DFT results

[DFT (PBEsol)] AuLuGe (P6_3mc, no. 186), uniaxial strain ε = -1% along [1-100]: density of states within about 0.2 eV of the Fermi level = 0.205 states/eV per atom, Drude plasma energy (mean over directions) = 1.681 eV, resistivity times mean free path, ρλ (mean over directions) = 81.87 10⁻¹⁶ Ω m², energy relative to the unstrained cell = 0.713 meV/atom, uniaxial stress, positive in tension = -1.185 GPa
[r2SCAN meta-GGA] ordered Ge0.75Sn0.25 (P-4m2, no. 115): density of states within about 0.2 eV of the Fermi level = 0.032 states/eV per atom
[GFN1-xTB (tight binding)] anti-CdI2-type dititanium oxide (P-3m1, no. 164): density of states within about 0.2 eV of the Fermi level = 2.292 states/eV per atom, mean Fermi velocity = 0.798 10⁵ m/s
[r²SCAN+rVV10] L10 FePt (P4/mmm), +3% uniaxial strain along [100]: density of states within about 0.2 eV of the Fermi level = 0.659 states/eV per atom, mean Fermi velocity = 4.900 10⁵ m/s, spin polarisation near the Fermi level = -61.28 %, largest spin moment on one atom = 3.277 μB, uniaxial stress, positive in tension = 7.341 GPa; vs observed: FePt (P4/mmm): ordered moment 2.8 μB (for Fe, by neutron diffraction, on a bulk sample)
[r2SCAN meta-GGA] WTi2Ta3 (Cmmm, no. 65): density of states within about 0.2 eV of the Fermi level = 1.185 states/eV per atom
[DFT (PBEsol)] Al2CuPtRu2 (C2, no. 5): density of states within about 0.2 eV of the Fermi level = 0.619 states/eV per atom, shear modulus (Hill average) = 94.93 GPa, Young's modulus (Hill average) = 248.9 GPa, Drude plasma energy (mean over directions) = 3.911 eV, resistivity times mean free path, ρλ (mean over directions) = 13.42 10⁻¹⁶ Ω m², Poisson's ratio (Hill average) = 0.311
[DFT (PBEsol)] InIrFeHf (F-43m, no. 216), +2.4% biaxial strain parallel to (110): density of states within about 0.2 eV of the Fermi level = 0.298 states/eV per atom, mean Fermi velocity = 2.357 10⁵ m/s, energy relative to the unstrained cell = 19.40 meV/atom, mean in-plane stress, positive in tension = 7.780 GPa
[OFR2] TaSi (Pnma, no. 62), uniaxial strain ε = -1% along [001]: density of states within about 0.2 eV of the Fermi level = 0.510 states/eV per atom, energy relative to the unstrained cell = 1.747 meV/atom, uniaxial stress, positive in tension = -3.644 GPa
[r²SCAN+D3(BJ)-ATM] GaPd3Mg2 (P-3m1, no. 164), same cell size and shape as Mg2Pd3Sn: density of states within about 0.2 eV of the Fermi level = 0.389 states/eV per atom
[HSE06 hybrid DFT] SnW2S4Se2 (P3m1, no. 156): density of states within about 0.2 eV of the Fermi level = 0.151 states/eV per atom
[HISS] RuB (Immm): density of states within about 0.2 eV of the Fermi level = 0.223 states/eV per atom, mean Fermi velocity = 8.019 10⁵ m/s
[HSE06 hybrid DFT] HgNi2Sc3 (P4/mmm, no. 123): density of states within about 0.2 eV of the Fermi level = 0.534 states/eV per atom, shear modulus (Hill average) = 45.02 GPa, Young's modulus (Hill average) = 117.3 GPa, elastic constant C11 = 171.4 GPa, elastic constant C12 = 69.69 GPa, elastic constant C13 = 65.90 GPa
[HSE12s] C40 tantalum digermanide, at 10 GPa: density of states within about 0.2 eV of the Fermi level = 0.307 states/eV per atom
[r²SCAN+rVV10] Rh3Nb2V (P4/mmm, no. 123): density of states within about 0.2 eV of the Fermi level = 0.908 states/eV per atom
[optB88-vdW] Hg3SbS4 (P-43m, no. 215): density of states within about 0.2 eV of the Fermi level = 0.640 states/eV per atom
[HSEsol] NbNiPt2 (Pmmn): density of states within about 0.2 eV of the Fermi level = 0.350 states/eV per atom
[r2SCAN meta-GGA] Cu3SrSi2 (P6/mmm, no. 191), same cell size and shape as SrPt3Si2: density of states within about 0.2 eV of the Fermi level = 0.403 states/eV per atom, Drude plasma energy (mean over directions) = 5.808 eV, Drude plasma energy (in the basal plane) = 5.211 eV, Drude plasma energy (along c) = 6.848 eV, resistivity times mean free path, ρλ (mean over directions) = 11.21 10⁻¹⁶ Ω m², resistivity times mean free path, ρλ (in the basal plane) = 12.98 10⁻¹⁶ Ω m²
[HSEsol] Ti3Te2 (I4/mmm, no. 139): density of states within about 0.2 eV of the Fermi level = 0.483 states/eV per atom
[DFT (PBEsol)] Bi2ZrCa (R-3m, no. 166): density of states within about 0.2 eV of the Fermi level = 0.280 states/eV per atom, mean Fermi velocity = 5.750 10⁵ m/s, shear modulus (Hill average) = 26.18 GPa, Young's modulus (Hill average) = 67.61 GPa, elastic constant C11 = 86.61 GPa, elastic constant C12 = 29.62 GPa
[SCAN] MoZrN (P4/nmm, no. 129), uniaxial strain ε = -1% along [110]: density of states within about 0.2 eV of the Fermi level = 0.391 states/eV per atom
[GFN1-xTB (tight binding)] 3R-niobium diselenide (R3m, no. 160), -1% biaxial strain parallel to (0001) (remark: doubtful: it relaxed to a cell whose proportions differ from the given one's by over 8%): density of states within about 0.2 eV of the Fermi level = 1.464 states/eV per atom, mean Fermi velocity = 1.283 10⁵ m/s, energy relative to the unstrained cell = 0.829 meV/atom, mean in-plane stress, positive in tension = -1.026 GPa
[HSEsol+SOC] Ag3In (P63/mmc), on the lattice of Pd3In: density of states within about 0.2 eV of the Fermi level = 0.258 states/eV per atom
[LDA (VWN)] GaCo3Mg2 (R-3m, no. 166), -1% biaxial strain parallel to (0001): density of states within about 0.2 eV of the Fermi level = 0.991 states/eV per atom, spin polarisation near the Fermi level = -53.17 %, largest spin moment on one atom = 1.209 μB
[HSEsol] CuAl (P6/mmm, no. 191), uniaxial strain ε = +1.2% along [1-100]: density of states within about 0.2 eV of the Fermi level = 0.244 states/eV per atom, energy relative to the unstrained cell = 0.416 meV/atom, uniaxial stress, positive in tension = 1.126 GPa